Calculated properties

crystal & symmetry & system & measured & theory & remark & result \\
\hline
Ta$_5$W$_2$ & C2/m, #12 & - & - & hybrid DFT (HSE06) & without LO-TO splitting & highest optical phonon frequency at Γ 180 cm^-1 \\
Al$_3$GaP$_7$Sc$_3$ & R3m, #160 & - & - & DFT (PBEsol) & - & formation energy per atom -0.65 eV per atom \\
NbO$_{12}$P$_6$ & R$\bar{3}$, #148 & (0001) plane strained biaxially by +2.4% & - & DFT (r2SCAN) & - & DOS within ~0.4 eV of E$_F$ 0.283 states/eV per atom \\
ordered Mg$_{0.25}$Zn$_{0.75}$Pd & P4/mmm, #123 & - & - & hybrid DFT (HSE06) & - & atomic volume 14.5 Å^3/atom \\
MgNi$_2$O$_3$ & Immm, #71 & - & - & MACE-MPA-0 (machine-learned potential) & not the ground state & atomic volume 9.6 Å^3/atom \\
AsSeU & P4/nmm, #129 & - & a = 3.981, c = 8.371 Å (diffraction), density 9.831 g/cm³ (PbFCl type, X-ray diffraction) & DFT (PBEsol) & - & lattice parameter a 3.916 Å; c-axis length 8.158 Å; D$_{calc}$ 10.40 g/cm3; mean nearest-neighbour distance 2.827 Å \\
B2 cobalt monosilicide & - & (001) plane strained biaxially by -3% & - & WC & - & DOS within ~0.2 eV of E$_F$ 0.539 states/eV per atom; Fermi velocity averaged over the Fermi surface 3.905 10⁵ m/s; spin polarisation near the Fermi level -11.64 %; largest on-site spin moment 0.461 μ_B; mean in-plane normal stress in the tension-positive convention -0.306 GPa \\
CdO$_2$Sr$_2$Te$_2$Zn & P3m1, #156 & - & - & HSEsol & - & calculated min. direct gap 2.170 eV; harmonic average of the effective mass of holes over crystal directions 0.344 mₑ; G$_H$ 25.12 GPa; E$_{VRH}$ 64.87 GPa; C$_{11}$ 95.30 GPa; C$_{12}$ 43.60 GPa \\